DFT (PBE) run on TaNbC2 [C2/m, No. 12] finished: minimum atomic pair distance r_min = 2.209 Å
DFT-LDA run on α-quartz GeO2(0001) slab, 5.6 Å film finished: computed VBM–CBM gap = 1.93 eV [measured: bulk GeO2 (hexagonal, quartz type, P3121): band gap = 6.6 eV]
BLYP run on awaruite (Ni3Fe), (111) slab, 8.2 Å film finished: mean density of states in a window of roughly ±0.2 eV centred on EF = 0.833 states/eV per atom, spin polarization near the Fermi level = -69.32 %, largest on-site spin moment = 2.908 μ_B
DFT (PBEsol) run on β-tin-type InSb(100) slab, 14.5 Å film finished: surface energy γ = 0.43 J m-2
DFT (PBE) run on rutile TiO2 [P42/mnm, No. 136], titanium-site indium, 25% In (remark: doubtful: the moment doesn't fit the electron count, so bands are partly filled on this k-mesh) finished: total spin magnetic moment of the cell = 0.846 μ_B, largest on-site spin moment = 0.132 μ_B
DFT (PBEsol) run on Ti2NbCN2 [Immm], Mo substituting for Ti, 10% Mo finished: a = 3.032 Å, b lattice parameter = 4.296 Å, lattice parameter c = 9.155 Å, average distance from the dopant site to its 6 nearest neighbors = 2.170 Å, relative change in mean atomic volume = 0.336 %
DFT (PBE) run on La2ScAlO6 [R-3, No. 148] (remark: doubtful: the cell is unstable against strain in DFT) finished: single-crystal elastic constant C11 = 265.5 GPa, single-crystal elastic constant C12 = 150.8 GPa, single-crystal elastic constant C13 = 92.96 GPa, single-crystal elastic constant C33 = 281.4 GPa, single-crystal elastic constant C44 = 17.76 GPa
PET-MAD-S 1.6 (machine-learned potential) run on KYS2 [R-3m, No. 166] finished: volume = 25.9 Å3/atom [measured: volume = 25.54 Å³/atom (293 K, diffraction)]
LAK run on GaAlNP [P3m1], (11-20) surface, 5.3 Å film (remark: doubtful: it includes the strain energy of another functional's geometry) finished: surface energy γ = 0.74 J m-2
DFT (PBE) run on NbNiAl2(100) slab [I-4m2, No. 119], 3.8 Å film finished: computed VBM–CBM gap = 0.00 eV
PBE+D3(BJ) run on AgCuGa2Se4 [I-4, No. 82], silver-site zinc, 1 in 4 (remark: doubtful: it includes the strain energy of another functional's geometry) finished: substitution energy E_sub = -0.02 eV
DFT (PBEsol) run on In2AlSb3 [P3m1], neutral Sb vacancy (next to 3 Al and 1 In), 24-atom cell finished: computed E_LUMO − E_HOMO = 0.000 eV
DFT-LDA run on SnSiO4(010) slab [Cmmm, No. 65], 12.9 Å film finished: E_vac − E_CBM = 6.11 eV
PW91 run on InGaNSb [R3m, No. 160] finished: ΔEf = 0.06 eV per atom
PET-MAD-S 1.6 (machine-learned potential) run on Sc2TaNbN4 [P-6m2], (11-20) surface, 4.6 Å film finished: surface energy γ = 3.09 J m-2
vdW-DF-cx run on SrBi3(111) slab [Pm-3m, No. 221], 11.5 Å film finished: mean density of states in a window of roughly ±0.2 eV centred on EF = 0.689 states/eV per atom